HSE06 + spin-orbit coupling run on SrSnO3 [R-3c], holes finished: highest power factor over relaxation time (300 K) = 23 ×10¹⁰ W/(m K² s), highest power factor over relaxation time (600 K) = 48 ×10¹⁰ W/(m K² s), highest power factor over relaxation time (900 K) = 59 ×10¹⁰ W/(m K² s)
HSE06 + spin-orbit coupling run on strontium metasilicate [Pm-3m], CB electrons finished: highest power factor over relaxation time (300 K) = 2.4 ×10¹⁰ W/(m K² s), highest power factor over relaxation time (600 K) = 6.7 ×10¹⁰ W/(m K² s), highest power factor over relaxation time (900 K) = 12 ×10¹⁰ W/(m K² s)
r²SCAN+rVV10 run on bismuth(III) selenide [C2/m] (remark: without LO-TO splitting) finished: highest zone-center phonon frequency = 191 cm-1; vs experiment: Bi2Se3 (R-3m): highest zone-centre phonon = 173 cm⁻¹ (Raman)
HSE06 + spin-orbit coupling run on YAg3Se3 [R-3], CB electrons finished: highest power factor over relaxation time (300 K) = 1.7 ×10¹⁰ W/(m K² s), highest power factor over relaxation time (600 K) = 4.7 ×10¹⁰ W/(m K² s), highest power factor over relaxation time (900 K) = 8.3 ×10¹⁰ W/(m K² s)
HSE06 + spin-orbit coupling run on BeAlB [F-43m], holes finished: highest power factor over relaxation time (300 K) = 18 ×10¹⁰ W/(m K² s), highest power factor over relaxation time (600 K) = 44 ×10¹⁰ W/(m K² s), highest power factor over relaxation time (900 K) = 73 ×10¹⁰ W/(m K² s)
r2SCAN meta-GGA run on Nd3Si2O8Cl [Pnma] finished: vibrational free energy (50 K) = 73 meV/atom, vibrational free energy (100 K) = 72 meV/atom, vibrational free energy (200 K) = 62 meV/atom, vibrational free energy (298 K) = 45 meV/atom, vibrational free energy (600 K) = -41 meV/atom, vibrational free energy (1000 K) = -210 meV/atom
HSE06 + spin-orbit coupling run on Ca2(CN2)F2 [P-3m1], hole carriers (remark: The holes are so heavy that they may hop rather than move in bands, which the calculation assumes) finished: Seebeck coefficient at 600 K (doping 1e+18 per cm³) = 842 μV/K, Seebeck coefficient at 600 K (doping 1e+19 per cm³) = 643 μV/K, Seebeck coefficient at 600 K (doping 1e+20 per cm³) = 445 μV/K, Seebeck coefficient at 600 K (doping 1e+21 per cm³) = 248 μV/K
r2SCAN meta-GGA run on KHC3O2 [P2_1/c] finished: highest polar longitudinal frequency = 3118 cm-1